Simulation summary

When NbFeRu2 (space group Fm-3m) is calculated with r²SCAN, the cell volume per atom is 14.6 A^3/atom. When Ni6OF11 (space group P1) is calculated with r²SCAN+U, the cell volume per atom is 11.1 A^3/atom. We ran r²SCAN on NbRuPtZn (space group I-4m2) and found that its cell volume per atom is 14.9 A^3/atom. We ran r²SCAN on Y2MgRh4Ge3 (space group P-4m2) and found that its cell volume per atom is 17.8 A^3/atom. We ran r²SCAN on Rb3LuF6 (space group C2/m) and found that its cell volume per atom is 20.5 A^3/atom. When Ba4GeSeBr2 (space group P2/m) is calculated with r²SCAN+rVV10, the cell volume per atom is 38.2 A^3/atom. We ran r²SCAN on Ca5PtGe2 (space group I4/mcm) and found that its cell volume per atom is 26.5 A^3/atom. We ran r²SCAN+U on lepidocrocite (FeO2H) (space group Cmcm) and found that its cell volume per atom is 8.8 A^3/atom. When it is measured, the volume is 9.26 Å³/atom (diffraction). We ran r²SCAN on Sr2MgCu4Ge3 (space group P-4m2) and found that its cell volume per atom is 18.9 A^3/atom. When C8H2I3NO4Pb (space group P3_1) is calculated with r²SCAN+rVV10, the cell volume per atom is 16.0 A^3/atom. When Zn7O2(AsO6)(AsO4) (space group Imma) is calculated with r²SCAN, the cell volume per atom is 10.7 A^3/atom. We ran r²SCAN on K3NaIr2O9 (space group P6_3/mmc) and found that its cell volume per atom is 14.8 A^3/atom. We ran r²SCAN+rVV10 on C16H18N4Na2O12V2 (space group P-1) and found that its cell volume per atom is 9.9 A^3/atom. When K2C2O4·H2O (space group C2/c) is calculated with r²SCAN, the cell volume per atom is 12.7 A^3/atom. We ran r²SCAN on Ca3Rh2H (space group C2/c) and found that its cell volume per atom is 19.9 A^3/atom. We ran r²SCAN+U on Ba2La3Cr3Ti2O15 (space group Cmmm) and found that its cell volume per atom is 12.1 A^3/atom. When Cs2PtBrCl5 (space group I4mm) is calculated with r²SCAN+rVV10, the cell volume per atom is 29.7 A^3/atom. When La5PdAg2 (space group Pbam) is calculated with r²SCAN, the cell volume per atom is 29.8 A^3/atom. When Ra(OH)Cl (space group Pnma) is calculated with r²SCAN, the cell volume per atom is 19.6 A^3/atom. We ran r²SCAN on Cu13Si2 (space group P-1) and found that its cell volume per atom is 11.6 A^3/atom. We ran r²SCAN on Rb2Cu2CrS4 (space group P4_2/mcm) and found that its cell volume per atom is 22.8 A^3/atom. We ran r²SCAN+rVV10 on UScPo3 (space group Cmcm) and found that its cell volume per atom is 32.5 A^3/atom. When Er2S3 (space group Pnma) is calculated with r²SCAN, the cell volume per atom is 20.9 A^3/atom. In the lab, Er2S3 (P21/m) shows a volume of 22.95 Å³/atom (diffraction). We ran r²SCAN on CsAgGeF6 (space group P312) and found that its cell volume per atom is 20.0 A^3/atom. We ran r²SCAN+rVV10 on La6Ge2PTe3 (space group C2/m) and found that its cell volume per atom is 31.8 A^3/atom. We ran r²SCAN on Sc2OsPt (space group Fm-3m) and found that its cell volume per atom is 16.9 A^3/atom. We ran r²SCAN+rVV10 on CaIrBr6 (space group C2/m) and found that its cell volume per atom is 33.2 A^3/atom. We ran r²SCAN on PbRuF5 (space group C2/c) and found that its cell volume per atom is 17.1 A^3/atom. We ran r²SCAN on LiCuP3O9 (space group P-1) and found that its cell volume per atom is 12.1 A^3/atom. Experiment gives it a volume of 11.98 Å³/atom (diffraction). When NH4Au(SCN)2 (space group C2/c) is calculated with r²SCAN+rVV10, the cell volume per atom is 13.7 A^3/atom. When it is measured, the volume is 14.14 Å³/atom (150 K, diffraction). We ran r²SCAN on Ti8Nb2Rh (space group C2/m) and found that its cell volume per atom is 16.9 A^3/atom. We ran r²SCAN on ScZnGaAl (space group Pmmm) and found that its cell volume per atom is 16.6 A^3/atom.